DFT results

According to r2SCANh, chalcopyrite CuFeS2 (remark: in its own antiferromagnetic order) has a net magnetic moment μ of 0.00 μ_B/atom.

According to CAM-B3LYP, Hg3Se2Br2 (C2/m) (on the r2SCAN+rVV10 structure) has a calculated smallest direct gap of 4.99 eV. In experiments on Hg3Se2Br2 (C2/m), the band gap is 2.22 eV (direct).

At the rev-vdW-DF2 level, BaMn2P2 (I4/mmm) shows a site-resolved spin magnetic moment of Mn of 1.44 Bohr magnetons. Experiment gives it an ordered moment of 4.2 μB (ThCr2Si2-type tetragonal, powder, for Mn, neutron diffraction).

According to r2SCAN0, the chromium gallium carbide Cr2GaC (#194) has a site-resolved spin magnetic moment of Cr of 2.51 Bohr magnetons.

According to RPBE, C15 ZrMo2 has a volume of 18.7 Å3/atom. Experimentally, it has a volume of 18.20 Å³/atom (diffraction).

According to HSEsol, BaAl4Se7 (Pc) has a calculated smallest direct gap of 3.37 eV.

At the DFT-LDA level, L21 Fe2MnSi shows a formation energy per atom of -0.33 eV/atom.

At the HSE level, the neodymium telluride NdTe2 (#129) shows a formation energy per atom of -1.47 eV/atom.

According to HSEsol, schafarzikite (FeSb2O4) has a volume of 15.3 Å3/atom. Experiment gives FeSb2O4 (P42/mbc) a volume of 15.60 Å³/atom (diffraction).

At the HSEsol level, half-Heusler GdPdBi shows an elastic constant C33 of 151 GPa, an elastic constant C44 of 46.7 GPa and an elastic constant C66 of 46.7 GPa.

At the r2SCAN+D4 level, Ag3PO4 (#218) shows a lattice parameter a of 5.991 Å. Experiment gives it a = 6.004 Å (diffraction structure determination).

At the GGA-PBE level, rock-salt NaF (Fm-3m) shows an elastic constant C33 of 90.3 GPa, an elastic constant C44 of 26.8 GPa and an elastic constant C66 of 26.8 GPa. When NaF (Fm-3m) is measured, the C44 is 28 GPa (single crystal).

According to r2SCAN+rVV10, Tl6SI4 (#128) has a lattice parameter a of 9.123 Å and a length of lattice vector c of 9.635 Å. When Tl6SI4 (P4/mnc) is measured, a = 9.176, c = 9.588 Å (293 K, diffraction).

According to r2SCAN+rVV10, monoclinic SrCrO4 has a volume of 14.0 Å3/atom. Experiment gives it a volume of 14.26 Å³/atom (diffraction).

At the HSE06+D3 level, tetragonal KO2 (I4/mmm) shows a formation energy per atom of -0.92 eV/atom. As measured, it has a formation enthalpy of -0.9777 eV/atom (298 K).

At the G₀W₀@r2SCAN level, ferroelectric LiTaO3 (#161) (on the r2SCAN structure) shows a calculated smallest direct gap of 5.96 eV. When LiTaO3 (R3c) is measured, the smallest direct gap is 4.9 eV (298 K).

At the RPA level, orthorhombic SrH2 (on the r2SCAN structure) shows a crystal cohesive energy of 2.71 eV/atom. Experiment gives SrH2 (Pnma) a cohesive energy of 2.69 eV per atom.

According to rev-vdW-DF2, beta-MgMoO4 has a volume of 13.6 Å3/atom. When it is measured, the volume is 13.23 Å³/atom (293 K, diffraction).

At the RPBE level, SrMg3SiN4 (#88) shows a volume of 13.1 Å3/atom. Measurements on SrMg3SiN4 (I41/a) find a volume of 12.40 Å³/atom (293 K, diffraction).

At the revPBE level, WTe2 (Pmn21) (remark: it relaxed far from the starting structure) shows a site-resolved spin magnetic moment of W of 0.00 Bohr magnetons.

According to BEEF-vdW, chalcopyrite CuInTe2 has an elastic constant C33 of 53.1 GPa, an elastic constant C44 of 24.1 GPa and an elastic constant C66 of 24.6 GPa.

According to revTPSS, the neodymium gallium oxide NdGaO3 (#62) has a speed of sound for longitudinal waves of 6.22 km/s, a transverse elastic wave velocity of 3.34 km/s and a TD of 487 K. As measured, it has a Debye temperature of 514.2 K (77 K, from elastic constants, ultrasonic elastic constants).

According to r²SCAN, Tl2TeI6 (P21/c) has a formation energy per atom of -0.45 eV/atom.

At the HSE level, the calcium tungsten oxide Ca3WO6 (#14) shows a volume of 12.9 Å3/atom. Experiment gives it a volume of 12.91 Å³/atom (diffraction).

According to BLYP, rock-salt KCl (Fm-3m) has an elastic constant C33 of 32.3 GPa, an elastic constant C44 of 6.9 GPa and an elastic constant C66 of 6.9 GPa. Measurements on KCl (Fm-3m) find a C44 of 6.3 GPa (NaCl type, single crystal, 298 K).

At the revPBE level, Sr2CuO2Cl2 (#139) (remark: it relaxed far from the starting structure) shows a site-resolved spin magnetic moment of Cu of 0.00 Bohr magnetons. Experimentally, Sr2CuO2Cl2 (I4/mmm) has an ordered moment of 0.34 μB (for Cu, neutron scattering).

At the r2SCAN+rVV10 level, red lead (Pb3O4) shows a lattice parameter a of 8.815 Å and a length of lattice vector c of 6.596 Å. Measurements on it find a = 8.815, c = 6.565 Å (minium).

According to BLYP, Pb3(B3O7)(NO3) (#62) (remark: it relaxed far from the starting structure) has a formation energy per atom of -1.67 eV/atom.

According to r²SCAN, chlorargyrite (AgCl) (on the r2SCAN+D4 structure) has an ε_inf of 4.57. In the lab, it shows an electronic permittivity of 4.2 (rocksalt).

According to vdW-DF2, the magnesium silicide Mg2Si (#225) has a formation energy per atom of -0.18 eV/atom. When it is measured, the formation enthalpy is -67 kJ/mol.

At the MS2 level, Re2C (P63/mmc) shows a modulus of elasticity in shear (isotropic) of 286 GPa, an E (polycrystalline average) of 703 GPa, a Poisson's ratio of a randomly oriented polycrystal of 0.230, an elastic constant C11 of 777 GPa, an elastic constant C12 of 244 GPa and an elastic constant C13 of 221 GPa.

According to revTPSS, YAl2 (Fd-3m) has an elastic constant C33 of 186 GPa, an elastic constant C44 of 62.9 GPa and an elastic constant C66 of 62.9 GPa.